HSE gives RbSbTe2 (R3m) a me* of 0.16 m_0.

r²SCAN predicts that AuK5O2Se (P4/mmm) has a mass density of 3.283 g/cm^3, a mean nearest-neighbour distance of 2.520 Å, a lattice constant a of 5.282 Å, a lattice constant c of 9.125 Å and a mean K-site bond distance (CN = 2) of 2.636 Å.

Stillinger-Weber (force field) gives wurtzite CdS (initial structure: wurtzite) a ΔE relative to P3m1 of 0.00 meV/atom.

GFN1-xTB (tight binding) predicts that γ-CuI has a bulk modulus B of 53 GPa. Experiment gives CuI (F-43m) a bulk modulus of 36.6 GPa (powder, high-pressure neutron diffraction).

HSE gives HfZrNi2Si4 (P4mm) (at 2 GPa) a N(E) within ~0.2 eV of EF of 0.408 states/eV per atom.

PET-MAD-S 1.6 (machine-learned potential) gives BS2SeY4 (Cmmm) a volume of 21.8 A^3/atom.

r2SCAN+rVV10 predicts that Ni2SSe2 (R-3m) (at 6 GPa) has a relative volume change of -6.434 %.

r²SCAN predicts that InLaNi2 (Amm2) has a formation energy per atom of -0.35 eV/atom.

r²SCAN predicts that Ca2CdSe4Zn (I-42m) has a volume of 30.3 A^3/atom.

r²SCAN gives AuGa3Zr2 (R-3m) (+1.2% equibiaxial strain in (11-20)) a N(E) within ~0.2 eV of EF of 0.497 states/eV per atom, a strain energy of 3.966 meV/atom and a mean in-plane stress σ∥ (positive = tensile) of 3.041 GPa.

GGA-PBEsol gives AlInBi4Se8 (P2/m) (+2% uniaxial strain along [100], other dimensions held) (remark: doubtful: it relaxed to a cell whose proportions differ from the given one's by over 8%) a N(E) within ~0.4 eV of EF of 0.396 states/eV per atom, a strain energy of 2.615 meV/atom and a uniaxial tensile stress (negative in compression) of 1.590 GPa.

rVV10 gives C6H10Br2HgN2S4 (P-1) (at a pressure of 1.5 GPa) a volume of 12.8 A^3/atom. In the lab, C6H10Br2HgN2S4 (P-1) at ambient pressure shows a volume of 14.02 Å³/atom (293 K, diffraction).